Al₂Ag₂Mg (C2/m, monoclinic), +3.6% (001) biaxial strain | r2SCAN+SOC | V/N 17.9 Å³ per atom
Al₃Cu₂NiY₃ (P-62m, hexagonal) | r2SCAN+rVV10 | V/N 18.6 Å³ per atom
KHTe (P2₁/m, monoclinic) | PBEsol | V/N 29.4 Å³ per atom
In₃PSb₂ (P3m1, trigonal) | rMS-RPBEl | V/N 32.5 Å³ per atom
Ru2PtAl3 (Cmmm) | MS-B86bl | V/N 13.5 Å³ per atom
Pd₅NiHf₃Mg₃ (Cmm2, orthorhombic) | HSE06 | V/N 17.2 Å³ per atom
AgY₂Cd (P4/mmm, tetragonal) | HSE06 | V/N 25.3 Å³ per atom
delafossite CuInO₂ (R-3m, rhombohedral) | r2SCAN | V/N 13.7 Å³ per atom; vs measured: volume = 13.60 Å³/atom (diffraction)